{"compound": "SnSiO4", "space_group": "Cmmm, #65", "system": "(010) surface, 6.5 Å film", "method": "PBE+D3(BJ)", "calculated minimum direct band gap [eV]": 1.539}
{"compound": "MgSnO3 (magnesium metastannate)", "space_group": "C2/m, #12", "method": "HSE06@PBE", "calculated minimum direct band gap [eV]": 3.421}
{"compound": "Sn2SSe2Te", "space_group": "Pm, #6", "system": "nanosheet, 2 layers", "method": "r2SCAN+D3(BJ)", "remark": "doubtful: the gap is so narrow that the bands may be crossed or inverted", "calculated minimum direct band gap [eV]": 0.300}
{"compound": "Pb5S2Se3", "space_group": "I4/mmm, #139", "system": "(100) surface, 4.3 Å film", "method": "DFT-PBEsol", "calculated minimum direct band gap [eV]": 1.694}
{"compound": "GeSb2Se2Te2", "space_group": "R3m, #160", "system": "nanosheet, 1 layer", "method": "DFT (LDA)", "calculated minimum direct band gap [eV]": 0.841}
{"compound": "Zn2SrN2", "space_group": "P-3m1, #164", "system": "(11-20) surface, 7.1 Å film", "method": "DFT-PBE", "calculated minimum direct band gap [eV]": 0.340, "observed": "bulk Zn2SrN2 (P-3m1): band gap = 1.6 eV (powder)"}
{"compound": "Mg3ZnS4", "space_group": "P4/mmm", "system": "(110) surface, 5.1 Å film", "method": "RPBE", "calculated minimum direct band gap [eV]": 2.825}
{"compound": "zinc-blende InP", "space_group": "F-43m", "system": "(110) surface, 12.5 Å film", "method": "HSE06@PBE", "calculated minimum direct band gap [eV]": 1.752, "observed": "bulk InP (sphalerite, F-43m): band gap = 1.35 eV (at Γ)"}
{"compound": "Ge2BiSbTe5", "space_group": "Cm, #8", "method": "DFT-PBEsol", "remark": "doubtful: the gap is so narrow that the bands may be crossed or inverted", "calculated minimum direct band gap [eV]": 0.172}
{"compound": "hexagonal germanium(IV) oxide", "method": "DFT-HSE06", "calculated minimum direct band gap [eV]": 4.972, "observed": "band gap = 6.6 eV (hexagonal, quartz type)"}
{"compound": "BiSbSe2Te", "space_group": "R3m, #160", "system": "nanosheet, 1 layer", "method": "HSE06@PBE", "calculated minimum direct band gap [eV]": 1.548, "observed": "bulk BiSbSe2Te (alloy, R-3m): band gap = 0.26 eV (5 K, onset of infrared transmittance)"}
{"compound": "Cd5S3Se2", "space_group": "R3m, #160", "system": "(11-20) surface, 6.4 Å film", "method": "PBE+D3(BJ)", "calculated minimum direct band gap [eV]": 1.818}
{"compound": "paraguanajuatite (dibismuth triselenide)", "system": "nanosheet, 2 layers", "method": "r2SCAN+D4", "calculated minimum direct band gap [eV]": 0.753, "observed": "Bi2Se3 (tetradymite-type, 2 quintuple layers, R-3m): optical gap = 0.8 eV (few layers, film, 2 layers, optical absorption)"}
{"compound": "Ga4InP3As2", "space_group": "Cm, #8", "system": "(010) surface, 7.9 Å film", "method": "DFT-r2SCAN", "calculated minimum direct band gap [eV]": 1.651}
{"compound": "Sb2SeTe2", "space_group": "R3m", "system": "sheet, 2 layers", "method": "GLLB-SC", "calculated minimum direct band gap [eV]": 0.679, "observed": "bulk Sb2SeTe2 (alloy, R-3m): band gap = 0.38 eV (4.2 K, infrared transmission)"}
{"compound": "AlSb", "system": "(11-20) film, about 11 Å thick", "method": "DFT-PBEsol", "calculated minimum direct band gap [eV]": 1.302}
{"compound": "GaIn2As3", "space_group": "I-4m2, #119", "system": "(100) surface, 6.3 Å film", "method": "HSE03", "calculated minimum direct band gap [eV]": 1.264}
{"compound": "monoclinic zirconium(IV) oxide", "system": "(010) surface, 7.8 Å film", "method": "WC", "calculated minimum direct band gap [eV]": 2.546, "observed": "bulk ZrO2 (monoclinic, P21/c): smallest direct gap = 5.3 eV (electron energy loss spectroscopy)"}
{"compound": "Sn3Ti2S10", "space_group": "C2/m, #12", "system": "nanosheet, 1 layer", "method": "PBE+D3(BJ)", "calculated minimum direct band gap [eV]": 0.900}
{"compound": "t-hafnium(IV) oxide", "system": "(100) surface, 7.1 Å film", "method": "HSE06@PBE", "calculated minimum direct band gap [eV]": 5.553, "observed": "bulk HfO2 (monoclinic, P21/c): smallest direct gap = 5.61 eV (powder, 300 K, diffuse reflectance)"}
{"compound": "zinc-blende GaP", "space_group": "F-43m", "system": "(110) surface, 5.8 Å film", "method": "PBE0@PBE", "calculated minimum direct band gap [eV]": 2.224, "observed": "bulk GaP (zincblende, F-43m): smallest direct gap = 2.78 eV (300 K)"}
{"compound": "Bi2Sb2Se3Te3", "space_group": "Cm, #8", "method": "PBE0@PBE", "calculated minimum direct band gap [eV]": 1.298}
{"compound": "Sn2S3Se", "space_group": "Pmc21, #26", "system": "nanosheet, 2 layers", "method": "LDA (VWN)", "calculated minimum direct band gap [eV]": 0.895}
{"compound": "MgCdSe2", "space_group": "P3m1", "system": "(11-20) surface, 4.3 Å film", "method": "DFT-PBE", "calculated minimum direct band gap [eV]": 2.586}
{"compound": "pyrite-type zinc diselenide", "method": "PBE+D3(BJ)", "calculated minimum direct band gap [eV]": 0.951}
{"compound": "antifluorite dilithium telluride", "space_group": "Fm-3m, #225", "system": "(111) surface, 14.9 Å film", "method": "DFT-PBEsol", "calculated minimum direct band gap [eV]": 3.053}
{"compound": "NaPF6 (sodium hexafluorophosphate)", "space_group": "Fm-3m, #225", "system": "(001) surface, 3.9 Å film", "method": "PBE0@PBE", "calculated minimum direct band gap [eV]": 10.18}
{"compound": "layered LiMoO2", "space_group": "R-3m", "system": "(11-20) surface, 5.5 Å film", "method": "revPBE", "remark": "doubtful: the gap is so narrow that the bands may be crossed or inverted", "calculated minimum direct band gap [eV]": 0.179}
{"compound": "CaLiN", "space_group": "Pnma, #62", "system": "(010) surface, 3.6 Å film", "method": "HSE06@PBE", "calculated minimum direct band gap [eV]": 1.313}
{"compound": "Ga3PAsSb", "space_group": "P3m1", "system": "(11-20) surface, 8.2 Å film", "method": "WC", "calculated minimum direct band gap [eV]": 1.093}
{"compound": "Hf3Zr2S9Se", "space_group": "Cm", "method": "r2SCAN+D3(BJ)", "calculated minimum direct band gap [eV]": 1.220}
{"compound": "SnGeSi", "space_group": "Imm2, #44", "system": "(100) surface, 6.2 Å film, hydrogen-capped", "method": "DFT-PBE", "calculated minimum direct band gap [eV]": 1.249}